{"compound": "In2TaTi3", "space_group": "P-3m1, trigonal", "method": "PBEsol", "lowest optical phonon at the zone centre (negative if imaginary) [cm⁻¹]": 95.88, "resistivity from phonons at 300 K (in the basal plane) [μΩ cm]": 42.64, "resistivity from phonons at 300 K (along c) [μΩ cm]": 50.81, "electron-phonon coupling constant λ": 0.271, "electrons' mean free path at 300 K [nm]": 4.150}
{"compound": "ordered CsNa1.5Li0.5P", "space_group": "Pm, monoclinic", "method": "WC", "theoretical band gap [eV]": 0.46}
{"compound": "MgVO3", "space_group": "Cmcm", "system": "-3% uniaxial strain along [001], other dimensions held", "method": "HISS", "net moment [μB/atom]": 0.20}
{"compound": "Mg3S2SeTe3Zn3", "space_group": "Cm, monoclinic", "system": "under uniaxial strain of -2% in the [010] direction", "method": "GAM", "volume [Å³/atom]": 27.8}
{"compound": "Sn3S5Se", "space_group": "P31m", "method": "LDA", "remark": "doubtful: it includes the strain energy of another functional's geometry", "energy of formation [eV/atom]": -0.47}
{"compound": "Hf2TiZr6Ag3", "space_group": "Cmmm", "system": "+1.5% biaxial strain in the (001) plane", "method": "AM05", "density of states within about 0.4 eV of the Fermi level [states/eV per atom]": 0.910}
{"compound": "zinc metatitanate", "space_group": "P-1, triclinic", "method": "r²SCAN+D3(BJ)", "static permittivity": 14.5, "measured": "ZnTiO3 (R-3): static permittivity = 19 (microwave dielectric resonator)"}
{"compound": "Cd3SnSe4", "space_group": "I-42m", "method": "optPBE-vdW", "mean electron mass [m_e]": 0.32}
{"compound": "CdPb2S5Sn2", "space_group": "R-3m, rhombohedral", "system": "biaxial ε∥ = -0.75%, (0001) plane", "method": "r²SCAN", "lattice constant a [Å]": 4.083, "lattice constant c [Å]": 50.57, "density [g/cm³]": 6.309, "mean distance to the nearest neighbour [Å]": 2.877, "shortest distance from Sn to its first shell of neighbours [Å]": 2.891, "longest distance from Sn to its first shell of neighbours [Å]": 2.906}
{"compound": "Ba2O6SnZr", "space_group": "Fm-3m, cubic", "system": "at 2 gigapascals", "method": "PBEsol", "theoretical band gap [eV]": 4.24, "measured": "BaZr0.5Sn0.5O3 (alloy, Pm-3m) at ambient pressure: band gap = 4.2 eV (UV-vis diffuse reflectance at room temperature)"}
{"compound": "ordered GeS0.375Se0.5Te0.125", "space_group": "R3m, rhombohedral", "method": "PET-MAD-S 1.6 (machine-learned potential)", "remark": "without LO-TO splitting", "top optical phonon [cm-1]": 270}
{"compound": "CaGeTa", "space_group": "P4/nmm, tetragonal", "method": "HISS", "theoretical band gap [eV]": 0.00}